| formula | symmetry | system | experiment | method | remark | result |
|---|---|---|---|---|---|---|
| Sr4Ca3Mg | P4/mmm | (101) surface, ending in half a plane of Mg over Sr | - | DFT (r2SCAN) | - | E_vac − E_F 2.76 eV |
| V6C5 | P3112 | dilute Si solute | - | DFT (r2SCAN) | it replaces V; with a chemical potential of -1.21 eV for the replaced atom | dissolution energy from the elemental solute 2.42 eV |
| PrRh3B | Pm-3m | (111) surface, ending in half a plane of B over PrRh3 | - | DFT (r2SCAN) | - | half the trace of the surface stress tensor (tensile positive) 1.9 N/m |
| diamond (C) | - | N on a lattice site complexed with N on a lattice site | - | hybrid DFT (HSE06) | - | binding energy of the complex (Fermi energy at the valence band edge, positive means attraction) -1.68 eV; binding energy of the complex (Fermi energy at mid-gap, positive means attraction) 2.40 eV; binding energy of the complex (Fermi energy at the conduction band edge, positive means attraction) 2.54 eV; binding energy of the complex (neutral pair from neutral constituents, positive means attraction) 3.97 eV |
| VMoO5 | P4/n | (001)-oriented surface, outermost layer O, subsurface V and 4 O | - | r2SCAN+rVV10 | - | magnetization integrated within the sphere around each topmost V atom 0.59 μ_B |
| PbTiO3 | C2/m | - | PbTiO3 (P4mm): volume 12.68 Å³/atom (298 K, diffraction) | r2SCAN+rVV10 | - | mean atomic volume 13.7 Å³ per atom |
| GdFe0.75Ni0.25O3 | Pnma | random substitutional alloy | - | r2SCAN+U | - | formation energy per atom -2.71 eV atom⁻¹ |
| Bi3SbTe6 | P21/m | Te monovacancy, site 2e at 0.75 0.25 0.22 | - | r2SCAN+rVV10 with HSE06 band edges | further charges may be stable | 300 K emission peak width (FWHM) for capture of a CBM electron by the +1 charge state 0.28 eV |